crystal  space group  case  method  remark  volume [Å³/atom]  measured
Li₃Bi  #194  -  MACE-MPA-0 (machine-learned potential)  -  20.9  -
thortveitite-type Mg2As2O7  C2/m  +1.6% uniaxial strain along [100]  GGA-PBEsol  -  12.0  unstrained Mg2As2O7 (C2/m): volume 11.77 Å³/atom (diffraction)
ordered Hg₀.₂₅Zn₀.₇₅S  #115  (001) plane strained biaxially by -1.2%  CHGNet 0.3.0 (machine-learned potential)  -  21.6  -
YTi2Pb2Sb  P4mm  at 2 GPa  GGA-PBE  -  25.5  -
Si₃Sb₄  #220  -  PET-OMat-S (machine-learned potential)  -  27.6  -
CsCl-type TiAl  -  -  GGA-PBEsol  -  15.7  -
ordered Cd₀.₅Zn₀.₅Te  #156  (0001) plane strained biaxially by +1.6%  MACE-MPA-0+D3(BJ) (machine-learned potential)  -  32.5  -
Zr₂N₂ClBr  #25  -  PBE+D3(BJ)  -  20.5  -
TiTaW₂  #47  -  GGA-PBEsol  -  16.0  -
Fe₂CoNi  #25  -  EAM (force field)  doubtful: it relaxed to a cell whose proportions differ from the given one's by over 8%  11.5  -
Co₂PtPd  #99  (110) plane strained biaxially by -3.6%  EAM (force field)  -  12.7  -
HfTaMoSi₆  #3  (100) plane strained biaxially by +1.2%  SevenNet-0 (machine-learned potential)  -  14.9  -
MgGd₃Co₈  #160  -  PBE+U  -  15.2  -
Cu  #225  -  GGA-PBEsol  -  11.3  volume 11.81 Å³/atom (diffraction)
rutile CrO₂  #136  Pnnm before geometry optimization  GGA-PBEsol  -  9.3  volume 9.50 Å³/atom (diffraction)
La2Pd2Bi  P4/mbm  -  GGA-PBE  -  26.1  -
TiWCN  #160  3 GPa  PET-OMAD-S (machine-learned potential)  -  9.8  -
MnFe₂Ga  #139  (001) plane strained biaxially by +1.5%  MACE-MPA-0 (machine-learned potential)  -  12.0  -
PbSnGe2  P-4m2  -  optB86b-vdW  -  31.3  -
ZnN₂H₄Se  #4  -  GGA-PBEsol  -  11.0  -
RuNi₃Si₈  #65  -  GGA-PBEsol  -  13.5  -
ordered Ge₀.₁₂₅Si₀.₈₇₅C  #156  -  GFN1-xTB (tight binding)  -  11.4  -
VNbO₄  #65  (100) plane strained biaxially by -1%  PET-OMat-S (machine-learned potential)  -  11.4  -
Ba2AlTaO6  P4/mmm  -  GGA-PBEsol  -  12.8  -
Li7VO6  R3  -  PBE+U  -  8.8  -
Na2O  Pn-3m  at 2 GPa  LDA  -  18.9  Na2O (Fm-3m) at ambient pressure: volume 14.25 Å³/atom (diffraction)
ZrCl₃  #193  (0001) plane strained biaxially by +0.8%  LDA  -  24.1  unstrained ZrCl3 (C2/m): volume 40.84 Å³/atom (diffraction)
Sn  Pm-3m  -  PET-OMAD-S (machine-learned potential)  -  27.8  Sn (I41/amd): volume 27.06 Å³/atom (298 K, diffraction)
CoAgAl  #156  -  GGA-PBE  -  14.5  -
wurtzite MgTe  P63mc  +0.8% biaxial strain in the (11-20) plane  PET-MAD-S 1.6 (machine-learned potential)  -  34.1  unstrained MgTe (P63mc): volume 32.42 Å³/atom (diffraction)
CoAgCu  #44  6 GPa  GGA-PBEsol  -  12.5  -
Pb₂NbTiO₆  #123  -  GGA-PBE  -  13.2  -